First-principles data

Formula, Symmetry, System, Functional, Remark, Result, experiment
InGaS₂Se, Cm, -, DFT (LDA), doubtful: it includes the strain energy of another functional's geometry, energy of formation -0.6 eV per atom, -
Mg₂TiCu, I4/mmm, -, BLYP, -, energy of formation 0.0 eV per atom, -
Ni₃Si, Pm-3m, -, GFN1-xTB (tight binding), -, lowest optical phonon at the zone centre (negative if imaginary) -41.39 cm⁻¹, -
gamma′-Ni₃Al, -, +1.2% isotropic strain within the (110) plane, SevenNet-l3i5 (machine-learned potential), -, volume 11 Å³ per atom, -
SrRhSi3, I4mm, -, DFT (r2SCAN), -, resistivity at 300 K 30 μΩ cm, -
AlBP₂, R3m, uniaxial strain ∥ [0001]: -1%, r2SCANh, -, "calculated smallest direct gap 2.426 eV; energy relative to the unstrained cell 1.402 meV/atom; uniaxial stress, positive in tension -2.834 GPa", -
Pd₃Sn, R-3m, -, PET-OMAD-S (machine-learned potential), -, volume 16 Å³ per atom, Pd3Sn (Pm-3m): volume = 15.61 Å³/atom (diffraction)
Ti4Nb7Mo, I4/mmm, -, hybrid DFT (HSE06), -, calculated band gap 0.0 eV, -
Zr4AuGaN2, P-6m2, -, MS-B86bl, -, density of states within about 0.2 eV of the Fermi level 0.470 states/eV per atom, -
Ta₂MoCo, P4/mmm, -, BEEF-vdW, -, energy of formation -0.1 eV per atom, -
ζ′-Au₅Sn, -, external pressure of 20 GPa, DFT-PBEsol, without LO-TO splitting, top optical phonon 186 cm⁻¹, -
ordered Sn₀.₅Ge₀.₅Se₀.₅Te₀.₅, Pmn2₁, -, optB86b-vdW, -, calculated smallest direct gap 0.634 eV, -
Cd2Mg3STe4, R3m, -, DFT (r2SCAN), without LO-TO splitting, top optical phonon 287 cm⁻¹, -
NbPd, Pmma, -, rev-vdW-DF2, -, volume 16 Å³ per atom, -
NiSiP, F-43m, -, DFT (LDA), -, energy of formation -0.2 eV per atom, -
Ca4BiTe2Br, I4/mmm, at 1 GPa, hybrid DFT (HSE06), -, lowest optical phonon at the zone centre (negative if imaginary) 50.86 cm⁻¹, -
ordered Sn₀.₂₅Ge₀.₆₂₅Si₀.₁₂₅, P3m1, uniaxial strain ∥ [0001]: +3%, GFN1-xTB (tight binding), without LO-TO splitting, top optical phonon 349 cm⁻¹, -
HfV₃S₆, R-3, -, r2SCAN-L, doubtful: it includes the strain energy of another functional's geometry, energy of formation -1.1 eV per atom, -
MgHfIrTl, F-43m, -, DFT (r2SCAN), -, mean electron mass 1.03 electron masses, -
CsSbO₂, C2/c, -, hybrid DFT (HSE06), -, density 4.814 g/cm³; mean distance to the nearest neighbour 2.225 Å; lattice constant a 8.179 Å; lattice constant c 5.570 Å; β of the conventional cell 122.5 °; mean distance from the Cs site to its 6 nearest neighbours 3.256 Å, "a = 8.102, b = 9.772, c = 5.576 Å (single crystal, 293 K, single-crystal X-ray diffraction, on the paper's own axes)"
BaPtGa3, I4mm, -, DFT-PBEsol, -, bulk modulus 72 GPa, -
NaBO₂, Cc, -, DFT (r2SCAN), -, static permittivity 4, -
Cs2TiBr5I, I4mm, -, PET-MAD-S 1.6 (machine-learned potential), -, lowest optical phonon at the zone centre (negative if imaginary) 25.72 cm⁻¹, -
LuScSe2BrCl, Pmm2, -, rVV10, -, mean electron mass 1.40 electron masses, -